At the OFR2 level, Rb3KH4 (space group Cmmm) shows a cell volume per atom of 25 Å3/atom. At the PET-OMat-S+D3(BJ) (machine-learned potential) level, Sr2H4SeS3 (space group #8) (ε_[001] = -1%, uniaxial) shows a cell volume per atom of 22 Å3/atom. According to rMS-RPBEl, Ba2TaNbO6 (space group Fm-3m) has a cell volume per atom of 14 Å3/atom. At the SCAN+rVV10 level, GaAl3SbAs3 (space group R3m) (-2.4% uniaxial strain along [1-100]) shows a cell volume per atom of 24 Å3/atom. At the r²SCAN level, Au3Nb2Ta (space group #123) shows a cell volume per atom of 17 Å3/atom. According to PBEsol+D3(BJ), SnHgCu2S4 (space group #121) has a cell volume per atom of 20 Å3/atom. According to HSEsol, Pt2In2Hf (space group #12) has a cell volume per atom of 20 Å3/atom. According to SevenNet-0 (machine-learned potential), CuAl (space group #191) (ε_[1-100] = -1.2%, uniaxial) has a cell volume per atom of 15 Å3/atom. As measured, unstrained CuAl (C2/m) has a volume of 14.03 Å³/atom (diffraction). At the HSE06 level, B4PAsSb2 (space group #160) shows a cell volume per atom of 15 Å3/atom. According to LDA, FeGa2Si (space group P63/mmc) (-3.6% biaxial strain in the (0001) plane) has a cell volume per atom of 12 Å3/atom. At the HSE06 level, NbBiBa2O6 (space group #12) shows a cell volume per atom of 16 Å3/atom. According to LDA, Zn5CdS4Se2 (space group #156) (1 GPa) has a cell volume per atom of 20 Å3/atom. At the SevenNet-l3i5+D3(BJ) (machine-learned potential) level, chalcopyrite MgSiAs2 ((001) plane strained biaxially by +3%) shows a cell volume per atom of 23 Å3/atom. At the PET-MAD-S 1.6 (machine-learned potential) level, IrTaGe (space group #216) ((110) plane strained biaxially by +2%) shows a cell volume per atom of 18 Å3/atom. At the vdW-DF2 level, Pd2Sr2SbAs (space group #12) shows a cell volume per atom of 28 Å3/atom. According to PBEsol, CdMn4Nb (space group #216) has a cell volume per atom of 13 Å3/atom. At the r²SCAN level, ordered Mg0.375Zn0.625O (space group #156) shows a cell volume per atom of 12 Å3/atom. At the WC level, rhombohedral LaGaO3 (space group R-3c) (+1.2% biaxial strain in the (0001) plane) shows a cell volume per atom of 12 Å3/atom. In experiments on unstrained LaGaO3 (R-3c), the volume is 11.91 Å³/atom (diffraction). According to PBEsol, Hf3CO2 (space group #139) has a cell volume per atom of 12 Å3/atom. According to HSE06, MgSc2S4 (space group #160) has a cell volume per atom of 23 Å3/atom. Experiment gives MgSc2S4 (Fd-3m) a volume of 21.43 Å³/atom (diffraction). At the HSE06 level, Al3InP2As2 (space group #160) ((0001) plane strained biaxially by +2%) shows a cell volume per atom of 24 Å3/atom. According to LDA, Al5CuY3 (space group #189) has a cell volume per atom of 19 Å3/atom. According to HISS, Fe2Y2CSi2 (space group #12) (1.5 GPa) has a cell volume per atom of 15 Å3/atom. According to LDA, K2CdF6 (space group Fm-3m) has a cell volume per atom of 14 Å3/atom.